| crystal | space group | system | theory | remark | result | observed |
|---|---|---|---|---|---|---|
| SmGaTe2 | No. 166 | - | HSE06+D3 | 4f levels left out | calculated band gap 0.00 eV | - |
| calcium orthostannate (Ca2SnO4) | No. 55 | - | DFT (r2SCAN) | - | electron effective mass 0.40 m_e | - |
| AgMg2InTe4 | No. 121 | face: (1 0 2) | a search for surface states (r2SCAN+rVV10) | - | calculated part of the gap that surface states fill 0.13 eV; calculated reach of filled surface states into the gap 0.13 eV; calculated reach of empty surface states into the gap 0.00 eV | - |
| Pb3(BO3)2 | No. 12 | - | r2SCAN+rVV10 | - | volume 14.8 Å³/atom | - |
| Fe11Si5 | Pm-3m | - | DFT (r2SCAN) | - | mean energy of a set of vacancies 0.15 eV | - |
| ThGa2 | No. 141 | - | DFT-PBEsol | - | volume 21.6 Å³/atom | volume 22.10 Å³/atom (diffraction) |
| ZrOsAl | No. 38 | - | DFT (r2SCAN) | - | formation energy -0.57 eV/atom | - |
| lead arsenite (PbAs2O4) | No. 14 | - | G0W0@r2SCAN | - | calculated band gap by G0W0 4.78 eV | - |
| Mo2Si | No. 140 | - | revTPSS | - | volume 14.3 Å³/atom | - |
| Ca5Pb2VBr16 | No. 8 | - | HSEsol | the magnetic order is undecided | magnetic moment 0.12 μB/atom | - |
| Li2Cd3O4 | No. 166 | - | DFT (r2SCAN) | - | formation energy -1.50 eV/atom | - |
| calcium pyrotantalate (Ca2Ta2O7) | No. 227 | Ga interstitial (Ga_i) | the study of a defect (r2SCAN, against HSE06's band edges) | - | defect's formation energy in mid-gap, under the growth that favours it 1.58 eV; interstitial's formation energy in mid-gap, from its element 1.58 eV | - |
| triclinic CaGe2O5 | - | - | DFT (r2SCAN) | - | elongation of the equilibrium shape 1.152; flatness of the equilibrium shape 1.74; share of the equilibrium shape on its main form of face 34 %; mean surface energy of the equilibrium shape 1.06 J/m²; formation energy of a 5 nm particle -2.179 eV per atom; sphericity of the equilibrium shape 0.86 | - |
| ZnGa2SnO6 | R3 | - | r2SCAN (on a learned potential's structures, which DFT didn't relax again where its forces were small, with any size correction from that potential's own relaxations) | - | migration barrier for O by vacancies in all three directions 1.34 eV | - |
| Sr3Pd2P3 | No. 63 | - | DFT (r2SCAN) | - | formation energy -1.12 eV/atom | - |
| zincblende zinc selenide | - | S interstitial (S_i) | the study of a defect (r2SCAN, against HSE06's band edges) | - | defect's formation energy in mid-gap, under the growth that favours it 2.40 eV; interstitial's formation energy in mid-gap, from its element 2.14 eV | - |
| HfNbAlC | No. 164 | - | DFT (r2SCAN) | - | volume 15.5 Å³/atom | - |
| Hf3CuGa3 | No. 12 | - | DFT (r2SCAN) | - | formation energy -0.52 eV/atom | - |
| Ru3Al2Ge4 | No. 63 | - | DFT (r2SCAN) | - | formation energy -0.33 eV/atom | - |
| NpGa4 | No. 74 | - | DFT (r2SCAN) | - | largest atomic moment 3.65 μB; magnetisation 0.00 T; size of the spin polarisation at Fermi level 0.00 %; lead of parallel spins over the best other order -76 meV per magnetic atom | - |
| DyNiSn | No. 62 | (101) face | RPBE | - | adsorption energy of H by RPBE -0.73 eV; adsorption energy of CO by RPBE -1.836 eV; adsorption energy of H less that of CO by RPBE 1.10 eV | - |
| Zn3BeSe4 | P-43m | (100) surface | r2SCAN+rVV10 | - | surface energy 0.80 J/m2 | - |
| Ti3NbIn2N2 | No. 156 | (10-11) face | DFT (LDA) | - | surface energy 1.99 J/m2 | - |
| Th5Co2 | No. 15 | - | DFT (r2SCAN) | - | volume 26.1 Å³/atom | - |
| MnCo | No. 129 | - | DFT (r2SCAN) | - | magnetic moment 0.00 μB/atom | - |
| LaCu2Zn9 | No. 141 | - | DFT (r2SCAN) | - | density 7.74 g/cm³; energy above competing phases -25 meV/atom; cohesive energy 2.37 eV/atom; states at Fermi level 0.23 per eV per atom | - |
| DyY2Ni | No. 62 | - | DFT (r2SCAN) | - | elongation of the equilibrium shape 1.03; flatness of the equilibrium shape 1.034; share of the equilibrium shape on its main form of face 21 %; mean surface energy of the equilibrium shape 1.12 J/m²; formation energy of a 5 nm particle 0.011 eV per atom; sphericity of the equilibrium shape 0.97 | - |
| MgBeSe2 | No. 122 | N substitutional on Se (N_Se) | r2SCAN, against HSE06's band edges | - | defect's acceptor level, above the valence-band top 0.76 eV; defect's deepest level, from the nearer band edge 0.76 eV | - |
| Nb4AlC3 | No. 194 | isolated I solute atom | DFT (r2SCAN) | - | heat of solution of I on C's site 7.49 eV; heat of solution of I on C's site at saturation 8.36 eV; change of volume by one atom of I on C's site 19.6 Å³ | - |
| Nd6DySe8 | No. 225 | - | r2SCAN+rVV10 | - | density 6.66 g/cm³; energy above competing phases -2 meV/atom; states at Fermi level 0.37 per eV per atom | - |
| In15BSb16 | No. 8 | - | hybrid DFT (HSE06) | without spin-orbit coupling | calculated band gap 0.32 eV | - |
| Sr5Mo2N7 | No. 2 | - | r2SCAN+rVV10 | - | magnetic moment 0.00 μB/atom | - |